{"formula": "LiPtIn4", "sg": "No. 140", "xc": "r2SCAN meta-GGA", "incompressibility [GPa]": 66}
{"formula": "In3Te2Se2", "sg": "R-3m", "xc": "r2SCAN+rVV10", "incompressibility [GPa]": 35}
{"formula": "Nb3Au2", "sg": "No. 139", "xc": "r2SCAN meta-GGA", "incompressibility [GPa]": 187}
{"formula": "Ba2MoO4", "sg": "Immm", "xc": "r2SCAN+U", "incompressibility [GPa]": 122}
{"formula": "Ba3Rh2In2", "sg": "No. 57", "xc": "r2SCAN+rVV10", "incompressibility [GPa]": 43}
{"formula": "Sc2GeCl2", "sg": "R-3m", "xc": "r2SCAN+D4", "incompressibility [GPa]": 30}
{"formula": "CrTi4N5", "sg": "No. 87", "xc": "r2SCAN meta-GGA", "incompressibility [GPa]": 283}
{"formula": "ZrPd2P2", "sg": "No. 164", "xc": "r2SCAN meta-GGA", "incompressibility [GPa]": 155}
{"formula": "NbAs", "sg": "Pnma", "xc": "r2SCAN meta-GGA", "incompressibility [GPa]": 145, "expt.": "NbAs (tetragonal, I41md): bulk modulus = 180 GPa (high-pressure XRD)"}
{"formula": "Ni3SeO6", "sg": "No. 146", "xc": "r2SCAN+U", "incompressibility [GPa]": 186}
{"formula": "Sr2Pt4In3", "sg": "No. 64", "xc": "r2SCAN meta-GGA", "incompressibility [GPa]": 99}
{"formula": "MnP-type CrP", "sg": "Pnma", "xc": "GGA-PBEsol", "incompressibility [GPa]": 222}
{"formula": "columbite-type magnesium metavanadate", "xc": "r2SCAN meta-GGA", "incompressibility [GPa]": 149}
{"formula": "Zr2GeSi3", "sg": "Pmmn", "xc": "r2SCAN meta-GGA", "incompressibility [GPa]": 127}
{"formula": "RaNb2O6", "sg": "No. 20", "xc": "r2SCAN meta-GGA", "incompressibility [GPa]": 99}
{"formula": "Bi7O5F11", "sg": "No. 5", "xc": "r2SCAN meta-GGA", "incompressibility [GPa]": 65}
{"formula": "La2MoN3", "sg": "No. 71", "xc": "r2SCAN meta-GGA", "incompressibility [GPa]": 154}
{"formula": "Ac4GeSe3", "sg": "R-3m", "xc": "r2SCAN meta-GGA", "incompressibility [GPa]": 60}
{"formula": "VCoSi", "sg": "Pnma", "xc": "r2SCAN meta-GGA", "incompressibility [GPa]": 194}
{"formula": "Y5BS4", "sg": "No. 12", "xc": "r2SCAN meta-GGA", "incompressibility [GPa]": 91}
{"formula": "Y3AuO", "sg": "No. 62", "xc": "r2SCAN+rVV10", "incompressibility [GPa]": 97}
{"formula": "CaRhAl", "sg": "No. 57", "xc": "r2SCAN meta-GGA", "incompressibility [GPa]": 72}
{"formula": "Sc2SnTe4", "sg": "No. 12", "xc": "r2SCAN+rVV10", "incompressibility [GPa]": 36}
{"formula": "Sc2Zn", "sg": "No. 62", "xc": "r2SCAN meta-GGA", "incompressibility [GPa]": 72}
{"formula": "MgSiO3 post-perovskite", "sg": "Cmcm", "xc": "r2SCAN meta-GGA", "incompressibility [GPa]": 225, "expt.": "bulk modulus = 248 GPa (post-perovskite, zero-pressure value from equation-of-state fit to high-pressure data, laser-heated diamond anvil cell)"}
{"formula": "VSiO3", "sg": "No. 15", "xc": "r2SCAN+U", "incompressibility [GPa]": 148}
{"formula": "YGaO3", "sg": "R-3", "xc": "r2SCAN meta-GGA", "incompressibility [GPa]": 179}
{"formula": "Sr2Ca(BO3)2", "sg": "No. 15", "xc": "r2SCAN meta-GGA", "incompressibility [GPa]": 87}
{"formula": "SrCaZn3", "sg": "No. 63", "xc": "r2SCAN+rVV10", "incompressibility [GPa]": 38}
{"formula": "Nb2Te4O13", "sg": "No. 2", "xc": "r2SCAN meta-GGA", "incompressibility [GPa]": 44}
{"formula": "Y4AsSe3", "sg": "No. 139", "xc": "r2SCAN meta-GGA", "incompressibility [GPa]": 83}
{"formula": "Mn3Cr3O8", "sg": "No. 12", "xc": "r2SCAN+U", "incompressibility [GPa]": 180}